First-principles data

Calculations on HfZrS4 (space group C2/m) with r²SCAN+D3(BJ) yield a cell parameter a of 13.29 angstrom, a b-axis length of 3.645 angstrom, a cell parameter along the c axis of 12.62 angstrom, a theoretical density of 4.909 g/cc, an average nearest-neighbor distance ⟨d_NN⟩ of 2.542 angstrom and a conventional-cell β of 118.3 degrees.
Calculations on Zn_{Ga} (site 2 of 5) in Al1 As6 Ga5 (space group P3m1) (1/15 substitution) with PBEsol yield a cell parameter a of 4.000 angstrom, a cell parameter along the c axis of 19.85 angstrom, an average distance from the dopant site to its 4 nearest neighbors of 2.429 angstrom and an atomic volume change ΔΩ/Ω_0 of -0.340 %.
With PBE, we obtain for ferrite (iron) a cell parameter a of 2.831 angstrom, a theoretical density of 8.172 g/cc, an average nearest-neighbor distance ⟨d_NN⟩ of 2.452 angstrom and an average bond length from Fe to its 8 closest atoms of 2.452 angstrom. In the lab, it shows a = 2.866 Å (bcc, polycrystal, 298 K, high-purity vacuum-melted iron) and a density of 7.86 g/cm³ (bc cubic, 293 K).
With PBEsol, we obtain for Sn_{Ga} (next to 4 N) in Al1 Ga1 N1 P1 (space group P3m1) (1/8 substitution) a cell parameter a of 3.556 angstrom, a cell parameter along the c axis of 11.64 angstrom, an average distance from the dopant site to its 4 nearest neighbors of 2.196 angstrom and an atomic volume change ΔΩ/Ω_0 of 2.639 %.
Calculations on As_{Si} in Ge2 Si1 Sn3 (space group P3m1) (1/4 substitution) with PBE yield a cell parameter a of 4.391 angstrom, a cell parameter along the c axis of 10.73 angstrom, an average distance from the dopant site to its 4 nearest neighbors of 2.703 angstrom and an atomic volume change ΔΩ/Ω_0 of 1.549 %.
With r2SCAN, we obtain for Cd1 Pb3 Se2 Te2 (space group C2/m) a cell parameter a of 7.654 angstrom, a b-axis length of 4.423 angstrom, a cell parameter along the c axis of 14.60 angstrom, a theoretical density of 7.831 g/cc, an average nearest-neighbor distance ⟨d_NN⟩ of 3.073 angstrom and an average bond length from Se to its 6 closest atoms of 3.094 angstrom.
With PBEsol, we obtain for Pt substituting for Ni (next to 2 Co, 9 Fe and 3 Ni) in CoNi2Fe3 (space group P3m1) (16.7% Pt) a cell parameter a of 3.975 angstrom, a cell parameter along the c axis of 4.900 angstrom, an average distance from the dopant site to its 14 nearest neighbors of 2.635 angstrom and an atomic volume change ΔΩ/Ω_0 of 2.894 %.
Calculations on Cu substituting for Li in AuLiGa (space group F-43m) (6.25% Cu) with PBEsol yield a cell parameter a of 6.012 angstrom, an average distance from the dopant site to its 4 nearest neighbors of 2.568 angstrom and an atomic volume change ΔΩ/Ω_0 of 0.132 %.
With PBE, we obtain for Sr_{Ba} in EuGe2-type barium disilicide (1/9 substitution) a cell parameter a of 4.072 angstrom, a cell parameter along the c axis of 5.339 angstrom, an average distance from the dopant site to its 6 nearest neighbors of 3.287 angstrom and an atomic volume change ΔΩ/Ω_0 of -0.657 %.
With PBE+D3(BJ), we obtain for Br_{Te} (next to 3 Sb) in In1 Sb1 Te3 (space group R3m) (doped with 4.76% bromine) a cell parameter a of 4.284 angstrom, a cell parameter along the c axis of 29.23 angstrom, an average distance from the dopant site to its 3 nearest neighbors of 3.062 angstrom and an atomic volume change ΔΩ/Ω_0 of 0.657 %.
With PBE, we obtain for ordered InP0.5As0.5 (space group R3m) a cell parameter a of 4.296 angstrom and a cell parameter along the c axis of 21.11 angstrom.
Calculations on alpha-quartz GeO2 (space group P3121) with PBEsol yield a cell parameter a of 4.990 angstrom and a cell parameter along the c axis of 5.692 angstrom. Experimentally, it has a = 4.97, c = 5.65 Å (low-quartz structure, hexagonal).
With PBEsol, we obtain for a (100)-cut slab of alumina (around 12 Å in thickness) a cell parameter a of 2.930 angstrom, a b-axis length of 5.655 angstrom, an average nearest-neighbor distance ⟨d_NN⟩ of 1.792 angstrom and a distance between the outermost atomic planes of 9.578 angstrom.
With PBEsol, we obtain for Cs2Te (space group Pnma) a cell parameter a of 9.276 angstrom, a b-axis length of 5.723 angstrom, a cell parameter along the c axis of 11.40 angstrom, a theoretical density of 4.318 g/cc, an average nearest-neighbor distance ⟨d_NN⟩ of 3.740 angstrom and a separation of the closest pair of atoms of 3.679 angstrom. In experiments on Cs2Te (Pnma), a = 9.512, b = 5.838, c = 11.748 Å (on the paper's own axes) and the density is 4.3 g/cm³ (pycnometric).
With PBE, we obtain for LiSrN (space group P42/mmc) a cell parameter a of 3.925 angstrom and a cell parameter along the c axis of 7.094 angstrom. When it is measured, a = 3.924, c = 7.085 Å.
With PBE+D3(BJ), we obtain for V substituting for Ti in TiSnS3Se (space group P3m1) (1 in 4) a cell parameter a of 3.540 angstrom, a cell parameter along the c axis of 11.68 angstrom, an average distance from the dopant site to its 6 nearest neighbors of 2.476 angstrom and an atomic volume change ΔΩ/Ω_0 of -0.880 %.
Calculations on Cd_{Al} in ordered AlP0.5Sb0.5 (space group P-4m2) (1/16 substitution) with PBE yield a cell parameter a of 4.120 angstrom, a cell parameter along the c axis of 5.972 angstrom, an average distance from the dopant site to its 4 nearest neighbors of 2.683 angstrom and an atomic volume change ΔΩ/Ω_0 of 0.830 %.
With PBE+D3(BJ), we obtain for ordered GaTe0.5Se0.5 (space group P3m1) a cell parameter a of 3.939 angstrom, a cell parameter along the c axis of 16.14 angstrom, a theoretical density of 5.299 g/cc, an average nearest-neighbor distance ⟨d_NN⟩ of 2.513 angstrom and a mean layer spacing of 8.069 angstrom.
With PBE, we obtain for hexagonal cadmium telluride a cell parameter a of 4.676 angstrom, a cell parameter along the c axis of 7.666 angstrom, a theoretical density of 5.492 g/cc, an average nearest-neighbor distance ⟨d_NN⟩ of 2.866 angstrom and a separation of the closest pair of atoms of 2.866 angstrom. Experimentally, it has a = 4.57, c = 7.47 Å (hexagonal) and a density of 5.9 g/cm³ (wurtzite, 300 K).
With PBE, we obtain for sodium indate (space group R-3m) a cell parameter a of 3.286 angstrom, a cell parameter along the c axis of 16.61 angstrom, a theoretical density of 5.448 g/cc, an average nearest-neighbor distance ⟨d_NN⟩ of 2.295 angstrom and a separation of the closest pair of atoms of 2.237 angstrom. Measurements on it find a = 3.235, c = 16.35 Å (CsCl2I type).
Calculations on Mg2 O8 Pt3 (space group R-3m) with PBEsol yield a cell parameter a of 6.029 angstrom, a cell parameter along the c axis of 14.51 angstrom, a theoretical density of 8.308 g/cc, an average nearest-neighbor distance ⟨d_NN⟩ of 2.034 angstrom and a separation of the closest pair of atoms of 2.003 angstrom.
Calculations on Ge1 Mg1 O4 Sn2 (space group Pm) with rVV10 yield a cell parameter a of 5.939 angstrom, a b-axis length of 3.984 angstrom and a cell parameter along the c axis of 6.137 angstrom.
With PBE, we obtain for Mg_{Mn} in Ga4 Mn1 (space group R-3m) (1/6 substitution) a cell parameter a of 8.014 angstrom, a cell parameter along the c axis of 4.939 angstrom, an average distance from the dopant site to its 8 nearest neighbors of 2.540 angstrom and an atomic volume change ΔΩ/Ω_0 of 3.714 %.
With PBE, we obtain for strontium carbonate (space group Pnma) a cell parameter a of 7.133 angstrom, a b-axis length of 9.006 angstrom, a cell parameter along the c axis of 4.647 angstrom, a theoretical density of 3.285 g/cc, an average nearest-neighbor distance ⟨d_NN⟩ of 1.543 angstrom and a separation of the closest pair of atoms of 1.292 angstrom. Measurements on it find a = 6.02, b = 5.093, c = 8.376 Å (diffraction, on the paper's own axes) and a density of 3.7 g/cm³ (strontianite, 298 K).